First-principles data

Task: estimate the MGGAC result for BeAg2TiS4 (I-42m).
Answer: calculated direct band gap 1.588 eV

Q: What does HSE give for vacancy-ordered double perovskite caesium hexachloroplumbate(IV) (Fm-3m)?
A: The calculated direct band gap is 2.847 eV.

Task: estimate the r²SCAN result for Mg1 Pb3 S5 Sn1 (R3m).
Answer: calculated direct band gap 0.626 eV

Task: estimate the r²SCAN result for Hg1 Mg1 Sb4 Si2 (I-4).
Answer: calculated direct band gap 0.503 eV

Task: estimate the PBEsol+D3(BJ) result for MgCu2GeSeTe3 (Cm) (on the lattice of MgCu2SiSeTe3) (remark: doubtful: the gap is so narrow that the bands may be crossed or inverted).
Answer: calculated direct band gap 0.098 eV

Task: estimate the HSE result for Ag1 Cu1 Fr2 S4 Ti1 (C222) (under uniaxial strain of +2% in the [010] direction, other dimensions fixed).
Answer: calculated direct band gap 3.128 eV

Q: What does PBE0+SOC give for CaB2HfO6 (R-3c)?
A: The calculated direct band gap is 7.768 eV.

Q: What does DSH give for Ba2 H6 Zn1 (P-3m1) (under biaxial strain of -1.2% in the (0001) plane)?
A: The calculated direct band gap is 3.535 eV.

Q: What does HSE12s give for C (carbon) (Fd-3m) (+1.2% strain applied along the [111] axis)?
A: The calculated direct band gap is 6.913 eV.
In experiments on unstrained C (Fd-3m), the smallest direct gap is 7.3 eV (ultraviolet reflectance with Kramers-Kronig analysis).

Task: estimate the DD-r2SCANH+SOC result for SrGeF<sub>6</sub> (strontium hexafluorogermanate) (Fm-3m) (under biaxial strain of +2.4% in the (111) plane).
Answer: calculated direct band gap 13.38 eV

Q: What does HSE give for chalcopyrite ZnSnAs2 (I-42d)?
A: The calculated direct band gap is 0.663 eV.
When it is measured, the band gap is 0.7 eV (polycrystal, thermal gap from Arrhenius slope of high-temperature conductivity).

Q: What does evGW@r2SCAN give for CsK2Br3 (Immm) (at 4 GPa)?
A: The calculated direct band gap is 8.036 eV.

Task: estimate the PBEsol+D3(BJ) result for cubic aluminium nitride (F-43m) (-1.5% strain applied along the [111] axis).
Answer: calculated direct band gap 4.142 eV
Measurements on AlN (F-43m) find a smallest direct gap of 5.93 eV (film, spectroscopic ellipsometry).

Q: What does HSE03 give for Ba3 O2 P2 S6 (P-3m1)?
A: The calculated direct band gap is 2.897 eV.

Q: What does GW (G0W0 from r2SCAN) give for Ca1 Cd2 Rb2 Te4 (C2/m) (fixed Cs<sub>2</sub>CaCd<sub>2</sub>Te<sub>4</sub> cell)?
A: The calculated direct band gap is 2.650 eV.

Q: What does r2SCAN+D3(BJ) give for Au2 P1 Rb1 Se4 (I222) (under an applied pressure of 1.5 GPa)?
A: The calculated direct band gap is 1.268 eV.